Calculated properties

1. PrCoSb₂ in P4/nmm, no. 129: r²SCAN (remark: 4f moments left out) largest atomic moment 1.41 μB, magnetisation 0.00 T, size of the spin polarisation at Fermi level 0.00 %, lead of parallel spins over the best other order -15 meV per magnetic atom
2. Sr₂Cu(PO₄)₂ in C2/m, no. 12: r2SCAN+U largest atomic moment 0.72 μB, magnetisation 0.00 T, lead of parallel spins over the best other order -11 meV per magnetic atom
3. CuPO3F in P-1: r2SCAN+U largest atomic moment 0.77 μB, magnetisation 0.00 T, lead of parallel spins over the best other order -5 meV per magnetic atom
4. Zn₃MnSe₄ in P4̄3m, no. 215: r2SCAN+rVV10 largest atomic moment 4.26 μB, magnetisation 0.00 T, lead of parallel spins over the best other order -11 meV per magnetic atom
5. Zr₃Co₈Ga in R3m, no. 160: r²SCAN largest atomic moment 1.54 μB, magnetisation 0.67 T, size of the spin polarisation at Fermi level 52 %, lead of parallel spins over the best other order 36 meV per magnetic atom
6. MgTa4VO12 in P1: r2SCAN+U largest atomic moment 2.11 μB, magnetisation 0.00 T, lead of parallel spins over the best other order -4 meV per magnetic atom
7. Mn₂Ru₄GaGe in R3̄m, no. 166: r²SCAN largest atomic moment 3.19 μB, magnetisation 0.00 T, size of the spin polarisation at Fermi level 0.00 %, lead of parallel spins over the best other order -73 meV per magnetic atom
8. Tc₈Co in I4/mmm, no. 139: r²SCAN largest atomic moment 1.57 μB, magnetisation 0.00 T, size of the spin polarisation at Fermi level 0.00 %, lead of parallel spins over the best other order -31 meV per magnetic atom
9. YCrO4 in I41/amd: r2SCANh largest atomic moment 0.77 μB, magnetisation 0.00 T, lead of parallel spins over the best other order -2 meV per magnetic atom
10. ThCr2Si2-type BaCo2As2 in I4/mmm: r²SCAN largest atomic moment 1.12 μB, magnetisation 0.00 T, size of the spin polarisation at Fermi level 0.00 %, lead of parallel spins over the best other order -8 meV per magnetic atom
11. ScMn₄Al₈ in I4/mmm, no. 139: r²SCAN largest atomic moment 2.59 μB, magnetisation 0.00 T, size of the spin polarisation at Fermi level 0.00 %, lead of parallel spins over the best other order -23 meV per magnetic atom
12. Cr₈Rh in I4/mmm, no. 139: r²SCAN largest atomic moment 2.61 μB, magnetisation 0.00 T, size of the spin polarisation at Fermi level 0.00 %, lead of parallel spins over the best other order -301 meV per magnetic atom
13. Mn₂GaB₂ in Cmmm, no. 65: r²SCAN largest atomic moment 2.81 μB, magnetisation 0.00 T, size of the spin polarisation at Fermi level 0.00 %, lead of parallel spins over the best other order -123 meV per magnetic atom
14. zircon-type LuCrO₄: r2SCAN+U largest atomic moment 0.81 μB, magnetisation 0.15 T, lead of parallel spins over the best other order 6 meV per magnetic atom
15. Sc₇Cu₂Te₂ in Imm2, no. 44: r²SCAN (remark: the magnetic order is undecided) largest atomic moment 0.19 μB, magnetisation 0.09 T, size of the spin polarisation at Fermi level 19 %, lead of parallel spins over the best other order 2 meV per magnetic atom
16. MnCN₂ in R3̄m, no. 166: r²SCAN largest atomic moment 4.19 μB, magnetisation 0.00 T, lead of parallel spins over the best other order -65 meV per magnetic atom
17. CaCr₃(P₂O₇)₂ in P2₁/c, no. 14: r2SCAN+U largest atomic moment 3.20 μB, magnetisation 0.00 T, lead of parallel spins over the best other order -26 meV per magnetic atom
18. spinel CuCr₂S₄: r²SCAN largest atomic moment 2.68 μB, magnetisation 0.50 T, size of the spin polarisation at Fermi level 61 %, lead of parallel spins over the best other order 42 meV per magnetic atom; vs measured: saturation moment per atom = 0.657 μB (spinel, 4.5 K)
19. Hf₆Fe₁₆Si₇ in Fm3̄m, no. 225: r²SCAN largest atomic moment 2.40 μB, magnetisation 0.00 T, size of the spin polarisation at Fermi level 0.00 %, lead of parallel spins over the best other order -18 meV per magnetic atom
20. SrLaFeO₄ in I4mm, no. 107: HSE largest atomic moment 3.91 μB, magnetisation 0.00 T, lead of parallel spins over the best other order -205 meV per magnetic atom; vs measured: SrLaFeO4 (K2NiF4 type, I4/mmm): ordered moment = 4.96 μB (single crystal, for Fe)
21. La₃CoZn in P2₁/m, no. 11: r²SCAN (remark: the magnetic order is undecided) largest atomic moment 0.19 μB, magnetisation 0.06 T, size of the spin polarisation at Fermi level 2 %, lead of parallel spins over the best other order 1 meV per magnetic atom
22. ScHf₂Sb in P4₂/mmc, no. 131: r²SCAN (remark: the magnetic order is undecided) largest atomic moment 0.14 μB, magnetisation 0.02 T, size of the spin polarisation at Fermi level 20 %, lead of parallel spins over the best other order 2 meV per magnetic atom
23. ZnMnIn₄S₈ in Cm, no. 8: r2SCAN+rVV10 largest atomic moment 4.33 μB, magnetisation 0.00 T, lead of parallel spins over the best other order -9 meV per magnetic atom
24. Zr₂Fe₇ in C2/m, no. 12: r²SCAN largest atomic moment 2.75 μB, magnetisation 1.44 T, size of the spin polarisation at Fermi level 16 %, lead of parallel spins over the best other order 73 meV per magnetic atom
25. Mn₆AlGe in C2/m, no. 12: r²SCAN largest atomic moment 3.54 μB, magnetisation 0.00 T, size of the spin polarisation at Fermi level 0.00 %
26. orthorhombic LaTiO₃ in Pnma, no. 62: r2SCAN+U largest atomic moment 0.65 μB, magnetisation 0.00 T, lead of parallel spins over the best other order -7 meV per magnetic atom; vs measured: ordered moment = 0.46 μB (orthorhombic, for Ti); LaTiO3 (phase not stated): saturation moment per atom = 0.0014 μB (4.2 K, weak ferromagnet)
27. MnScGaS₄ in Pnma, no. 62: r²SCAN largest atomic moment 4.33 μB, magnetisation 0.00 T, lead of parallel spins over the best other order -7 meV per magnetic atom
28. Hf₆FeGa₂ in P6̄2m, no. 189: r²SCAN largest atomic moment 1.26 μB, magnetisation 0.00 T, size of the spin polarisation at Fermi level 0.00 %, lead of parallel spins over the best other order -13 meV per magnetic atom
29. MgMn₂Rh₂O₈ in Imm2, no. 44: r2SCAN+U (remark: the magnetic order is undecided) largest atomic moment 2.71 μB, magnetisation 0.00 T, lead of parallel spins over the best other order 0.0 meV per magnetic atom
30. Sr3Ir2O7 in P2/c: r²SCAN largest atomic moment 0.35 μB, magnetisation 0.00 T, lead of parallel spins over the best other order -3 meV per magnetic atom; vs measured: Sr3Ir2O7 (bilayer Ruddlesden-Popper, Ccce): ordered moment = 0.35 μB (single crystal, for Ir, single-crystal neutron diffraction)
31. MnAl₂O₄ in Imma, no. 74: r²SCAN largest atomic moment 4.09 μB, magnetisation 0.00 T, lead of parallel spins over the best other order -80 meV per magnetic atom; vs measured: MnAl2O4 (cubic, Fd-3m): ordered moment = 3.91 μB (for Mn, 4.2 K)
32. UHSe in P6̄m2, no. 187: r²SCAN largest atomic moment 2.26 μB, magnetisation 0.64 T, lead of parallel spins over the best other order 26 meV per magnetic atom